We ran r²SCAN on K3NaS4O10 [No. 6] and found that its lowest zone-center optical phonon frequency (negative if imaginary) is -46.96 1/cm, its mean electronic dielectric constant ε∞ is 2.452 and its zero-frequency electronic refractive index (directional average) is 1.566.
When MoWGe2Si2 [No. 65] is calculated with GGA-PBEsol, the calculated band gap Eg is 0.00 eV.
We ran mBEEF on ordered ZnSe0.5Te0.5 [No. 115] and found that its calculated band gap Eg is 1.50 eV. When ZnSe0.5Te0.5 (alloy, F-43m) is measured, the band gap is 2.12 eV.
We ran LDA on ordered Rb0.5K0.5O3 [No. 12] and found that its near-Fermi-level density of states (DOS, window half-width ≈ 0.2 eV) is 1.532 states/eV per atom.
We ran EAM (force field) on NiPt2Pd [No. 123] and found that its compression modulus is 236 GPa.
We ran LDA on Ti2Pt [No. 139] (remark: without LO-TO splitting) and found that its maximum zone-center phonon frequency (no LO-TO splitting) is 333 1/cm.
We ran r²SCAN on La2Pd2PBiO2 [No. 99] and found that its lowest zone-center optical phonon frequency (negative if imaginary) is 44.11 1/cm.
We ran HISS on TaNi6Ga [No. 123] and found that its V/N is 11.3 Å3/atom.
We ran GGA-PBEsol on CGe7 [No. 25] and found that its V/N is 19.7 Å3/atom.
When Ca2PBr [No. 166] is calculated with LDA (remark: without LO-TO splitting), the maximum zone-center phonon frequency (no LO-TO splitting) is 274 1/cm.
We ran r2SCANh on RbBe3ZnPAs2 [No. 25] and found that its V/N is 18.5 Å3/atom.
When LaAgZnAl2 [I-4m2] is calculated with BLYP, the near-Fermi-level density of states (DOS, window half-width ≈ 0.2 eV) is 0.456 states/eV per atom.
We ran GGA-PBEsol on Cs2NaRhCl6 [No. 225] (remark: without LO-TO splitting) and found that its maximum zone-center phonon frequency (no LO-TO splitting) is 318 1/cm.
We ran HSE06 on ordered Hf0.8Zr0.2 [No. 87] and found that its lowest zone-center optical phonon frequency (negative if imaginary) is 81.69 1/cm.
We ran GGA-PBEsol on SrCaBr2 [R-3m] (-1.5% uniaxial strain along [1-100]) and found that its V/N is 37.6 Å3/atom.
We ran r²SCAN on ordered CdAs0.25P1.75 [No. 3] and found that its formation energy is -0.17 eV per atom.
We ran r²SCAN on lead monoselenide (PbSe) [No. 11] (under 1.5 GPa) and found that its V/N is 31.4 Å3/atom. Experimentally, PbSe (Fm-3m) at ambient pressure has a volume of 28.71 Å³/atom (diffraction).
We ran r²SCAN on Al3GaS2Se4 [Cm] (remark: doubtful: two programs disagree under PBEsol) and found that its mean NN distance is 2.293 angstrom.
When ScIn2AlN4 [No. 65] (uniaxial [001] strain of -3%, laterally clamped) is calculated with HSE06, the calculated band gap Eg is 2.33 eV.
We ran r2SCAN+D4+SOC on Mg3BiClI2 [No. 6] and found that its V/N is 36.5 Å3/atom.
When La4Al4SeS [No. 12] is calculated with HISS+SOC, the V/N is 26.1 Å3/atom.
We ran r²SCAN on ZrTiV4Mo6 [No. 12] and found that its lowest zone-center optical phonon frequency (negative if imaginary) is 128.7 1/cm.
When AgMnAlTe3 [No. 8] is calculated with PET-OMat-S+D3(BJ) (machine-learned potential) (remark: not the ground state), the formation energy is -0.19 eV per atom.
We ran DD-r2SCANH on LiNbO3-type zinc metatitanate ((0001) biaxial strain, ε = -1.5%) and found that its calculated Eg^dir is 5.006 eV. Experiment gives unstrained ZnTiO3 (R-3) a band gap of 3.06 eV.
When Ga2Al2N3As [No. 8] is calculated with GGA-PBEsol, the lowest zone-center optical phonon frequency (negative if imaginary) is 92.59 1/cm.
When CaPdSb2O6 [No. 146] is calculated with WC, the formation energy is -1.36 eV per atom.
When Ba3SiO [Imma] (at 1.5 GPa) is calculated with r²SCAN, the a-axis lattice constant is 7.477 angstrom, the length of lattice vector b is 10.63 angstrom, the unit cell dimension c is 7.505 angstrom, the mass density is 5.078 g cm⁻³, the mean NN distance is 2.802 angstrom and the min. O–1NN distance is 2.684 angstrom.
We ran TASK on 2H-SnS2 [P-3m1] (+1.5% shear strain between [1-100] and [0001]) and found that its calculated band gap Eg is 2.20 eV. Measurements on unstrained SnS2 (CdI2 type, berndtite, P-3m1) find a band gap of 2.2 eV.
When B1 magnesium telluride is calculated with r²SCAN (remark: without LO-TO splitting), the maximum zone-center phonon frequency (no LO-TO splitting) is 145 1/cm. As measured, MgTe (phase not stated) has a zone-centre TO phonon of 235 cm⁻¹ (300 K, Raman spectroscopy).
When KZnP [No. 129] is calculated with r²SCAN, the V/N is 22.4 Å3/atom. Measurements on KZnP (P63/mmc) find a volume of 24.48 Å³/atom (diffraction).
When CdNiSnSe4 [No. 82] (same cell size and shape as CdZnSnSe4) is calculated with HSE06 (remark: doubtful: the run may have ended in a false, metastable or unconverged electronic or spin state), the calculated band gap Eg is 0.00 eV.
When IrGe2 [No. 225] is calculated with HISS+SOC (remark: without LO-TO splitting), the maximum zone-center phonon frequency (no LO-TO splitting) is 187 1/cm.